Task: estimate the AM05 result for Ta2S5 (space group Cmmm).
Answer: computed energy gap 0.00 eV

Q: What does AM05 give for PtNi3 (space group C2/m) (spins ferromagnetic)?
A: The average volume per atom is 11.6 Å^3/atom.

Task: estimate the DFT (LDA) result for rhombohedral MgZnTe$_2$ (space group #160).
Answer: lowest zone-center optical phonon frequency (negative if imaginary) 39.53 cm-1

Task: estimate the DFT-PBEsol result for ZnSiO3 (space group Imm2) (-1.2% uniaxial strain along [100]).
Answer: longest Zn bond length in the first coordination shell 2.034 angstrom and mean strain normal to the load axis 0.267 %

Q: What does PET-MAD-S 1.6 (machine-learned potential) give for trigonal ScInAl$_2$N$_4$ (space group #156)?
A: The bulk modulus is 172 GPa.

Task: estimate the DFT-PBEsol result for Ba2SiMnS6 (space group P-3m1).
Answer: maximum site-projected spin moment 2.722 Bohr magnetons

Q: What does DFT-PBEsol give for orthorhombic RuCo$_2$Cu (space group #44) (uniaxial [010] strain of -4.5%)?
A: The net magnetic moment μ is 0.66 Bohr magnetons per atom.

Task: estimate the DFT-PBEsol result for orthorhombic TaIrNi (space group #62) (same cell size and shape as TaIrSi).
Answer: average nearest-neighbour interatomic distance 2.446 angstrom and mean distance between the nickel site and the 9 closest atoms 2.567 angstrom

Q: What does MACE-MPA-0 (machine-learned potential) give for rhombohedral Ag$_2$TaNbO$_6$ (space group #146) (remark: without LO-TO splitting)?
A: The highest phonon wavenumber at q = 0 (without LO–TO splitting) is 722 cm-1.

Task: estimate the DFT-PBEsol result for orthorhombic HfSnGe$_2$O$_8$ (space group #35) (-1.2% biaxial strain parallel to (010)).
Answer: longest O bond length in the first coordination shell 2.068 angstrom and ε$_{zz}$ (z normal to the (010) plane) 0.384 %

Task: estimate the SevenNet-l3i5 (machine-learned potential) result for MoTeBr (space group F-43m).
Answer: VRH shear modulus G 15.63 GPa, Young's modulus E in the Hill approximation 41.96 GPa, elastic constant C$_{11}$ 67.40 GPa, elastic constant C$_{12}$ 32.91 GPa, elastic constant C$_{44}$ 14.63 GPa and isotropic Poisson ratio (VRH) 0.343

Task: estimate the optB88-vdW result for cubic indium (space group #221) (remark: doubtful).
Answer: Fermi-surface average of v$_F$ 12.71 10⁵ m/s

Q: What does PET-OMat-S (machine-learned potential) give for monoclinic PtNiCu$_2$ (space group #12)?
A: The average volume per atom is 12.6 Å^3/atom.

As measured, unstrained BN (α-BN, graphite type, P-6m2) has a = 2.504, c = 6.674 Å.
Task: estimate the rev-vdW-DF2 result for hexagonal boron nitride (space group #187) (-0.8% biaxial strain parallel to (0001)) (remark: doubtful).
Answer: c-axis length 6.474 angstrom

Task: estimate the DFT (LDA) result for monoclinic Sn$_2$GeSiO$_8$ (space group #6) (+0.75% biaxial strain parallel to (001)).
Answer: m$_e$* 0.23 m_0

Task: estimate the DFT-PBE result for tetragonal Zr$_2$CN (space group #123).
Answer: mean density of states in a window of roughly ±0.4 eV centred on E$_F$ 0.252 states/eV per atom and total-energy difference E − E(ordered R$\bar{3}$m) -1.364 meV atom⁻¹

Q: What does DFT (r2SCAN) give for monoclinic YScTaNbO$_8$ (space group #3)?
A: The length of lattice vector a is 4.985 angstrom, the cell length b is 5.658 angstrom, the c-axis length is 5.183 angstrom, the ρ$_{calc}$ is 6.095 g cm⁻³, the average nearest-neighbour interatomic distance is 1.960 angstrom and the angle between the a and c axes of the conventional cell is 93.27 °.

Q: What does DFT-PBEsol give for cubic FeCoNi$_2$ (space group #225)?
A: The lowest zone-center optical phonon frequency (negative if imaginary) is 154.2 cm-1.

Task: estimate the DFT-PBE result for tetragonal Ba$_2$AlVSe$_6$ (space group #123).
Answer: net magnetic moment μ 0.07 Bohr magnetons per atom

When unstrained ScN (Fm-3m) is measured, the band gap is 0.9 eV.
Task: estimate the DFT-PBEsol result for hexagonal scandium nitride (space group #186) (same cell size and shape as InN).
Answer: computed energy gap 2.73 eV

Task: estimate the DFT-PBEsol result for rhombohedral VAlO$_3$ (space group #161) (ferromagnetic).
Answer: mean density of states in a window of roughly ±0.2 eV centred on E$_F$ 0.739 states/eV per atom, spin polarization around the Fermi energy 100 % and maximum site-projected spin moment 1.675 Bohr magnetons

Q: What does DFT-PBEsol give for monoclinic TaNbP$_2$O$_{10}$ (space group #6)?
A: The average volume per atom is 12.2 Å^3/atom.

Q: What does PBE+U give for Sr2FeOsO6 (space group I4/mmm)?
A: The net magnetic moment μ is 0.00 Bohr magnetons per atom.

Measurements on NbP (I41md) find a highest zone-centre phonon of 391 cm⁻¹ (single crystal, Raman at room temperature).
Q: What does DFT-PBE give for tetragonal niobium phosphide (space group #109) (remark: without LO-TO splitting)?
A: The highest phonon wavenumber at q = 0 (without LO–TO splitting) is 381 cm-1.

Q: What does DFT-PBE give for Ga2AlP3 (space group I-4m2) (-1.5% biaxial strain in the (001) plane)?
A: The computed smallest valence-to-conduction band gap at the same k-point is 1.842 eV.

Q: What does hybrid DFT (HSE06) give for a sheet of CoBr2?
A: The net magnetic moment μ is 1.00 Bohr magnetons per atom.

Q: What does GFN1-xTB (tight binding) give for W3MoSe8 (space group Imm2) (+3% uniaxial strain along [001]) (remark: doubtful)?
A: The directionally averaged hole effective mass (harmonic mean) is 1.258 m_0.

Task: estimate the MACE-MPA-0 (machine-learned potential) result for tetragonal SrTi$_2$GeO$_6$ (space group #123) (remark: without LO-TO splitting).
Answer: highest phonon wavenumber at q = 0 (without LO–TO splitting) 733 cm-1

Q: What does DFT (r2SCAN) give for SnV2CGe2 (space group I-4m2)?
A: The mean density of states in a window of roughly ±0.2 eV centred on E$_F$ is 0.603 states/eV per atom.

Q: What does DFT-PBEsol give for monoclinic SiCO$_4$ (space group #4) (-1.2% biaxial strain parallel to (001))?
A: The longest O bond length in the first coordination shell is 1.636 angstrom and the ε$_{zz}$ (z normal to the (001) plane) is 0.631 %.

Task: estimate the DFT (r2SCAN) result for monoclinic Si$_4$GeSn$_3$ (space group #8) (uniaxial [100] strain of -2%).
Answer: length of lattice vector a 8.173 angstrom, cell length b 8.284 angstrom, c-axis length 5.963 angstrom, ρ$_{calc}$ 4.451 g cm⁻³, average nearest-neighbour interatomic distance 2.473 angstrom and shortest Si–X distance (X in the first shell) 2.398 angstrom

Measurements on unstrained Co (P63/mmc) find a band gap of 0 eV (a metal, no gap).
Task: estimate the DFT-PBE result for hcp cobalt (+1.6% biaxial strain parallel to (0001)).
Answer: computed energy gap 0.00 eV